PBE+D3(BJ) predicts that Mg2SSe [P-4m2, no. 115] has a V/N of 24.6 A^3/atom. GGA-PBEsol gives K2SnO3 [Pnma, no. 62] a V/N of 17.4 A^3/atom. In experiments on it, the volume is 17.66 Å³/atom (diffraction). GGA-PBEsol gives HfZrTi2O8 [Cm, no. 8] a V/N of 12.6 A^3/atom. LDA predicts that NiTe [R-3m, no. 166] has a V/N of 19.9 A^3/atom. Measurements on NiTe (P63/mmc) find a volume of 18.45 Å³/atom (diffraction).